According to r²SCAN+D3(BJ), a sheet of ordered In0.75Ga0.25Te in Pm, monoclinic (1 layer) has a computed smallest valence-to-conduction band gap at the same k-point of 1.764 eV.
According to DFT-PBEsol, a neutral Sr vacancy (11-fold site) in LiSr2Ge3 in Pnnm (48-atom cell) has an avg. 1NN radial relaxation around the defect (+ outward, − inward) of -0.070 angstrom and a maximum change in position of a host atom of 0.160 angstrom.
According to DFT-PBEsol, a neutral O vacancy (site 7 of 8) in Zn2GaAl3O8 in P1 (28-atom cell, from the pure elements) has a defect formation enthalpy ΔH_f of 4.09 eV.
At the DFT-PBEsol level, a (100)-oriented ZrOSe surface in P4/nmm, tetragonal (5.5 Å film) shows a CBM depth below vacuum of 4.02 eV.
According to DFT-HSE06, a sheet of ScGe2SbS5 in P3m1 (2 layers) (remark: doubtful: the step to a band edge, which was taken from another method's bands, may not hold here) has a computed band-gap energy of 0.00 eV.
According to DFT-PBE, a neutral sulfur antisite on the tellurium site (next to 3 Sb) in a sheet of GeSb2S2Te2 (28-atom cell) (remark: doubtful) has a CBM depth below vacuum of 5.05 eV.
At the MACE-MPA-0 (machine-learned potential) level, InCu3O2 in P2, monoclinic shows a Voigt–Reuss–Hill shear modulus of 7.74 GPa and an E_VRH of 22.17 GPa.
According to DFT (LDA), θ-Al2O3 (remark: doubtful: it includes the strain energy of another functional's geometry) has a ΔE_f of -3.41 eV atom⁻¹. Experiment gives Al2O3 (rhombohedral, R-3c) a formation enthalpy of -1675.7 kJ/mol, or -3.4735 eV/atom (298 K).
According to DFT-PBE, a (11-20)-oriented SrAu2 surface in P6/mmm, hexagonal (7.2 Å film) has a vacuum work function of 3.50 eV.
According to r²SCAN+D3(BJ), a sheet of CdCl2 in P-4m2 (2 layers) (remark: doubtful: the cell may not be fully relaxed) has a computed smallest valence-to-conduction band gap at the same k-point of 3.944 eV. Measurements on bulk CdCl2 (R-3m) find a band gap of 6.4 eV (single crystal, near-normal-incidence reflectance).
According to WC, a (0001)-oriented GaAlO3 surface in R-3, rhombohedral (13.4 Å film) has a CBM depth below vacuum of 3.11 eV.
According to DFT (LDA), a neutral missing carbon atom in Hf4CN2 in I4/mmm, tetragonal (35-atom cell) has an electronic density of states near the Fermi level (within about 0.4 eV) of 0.462 states/eV per atom.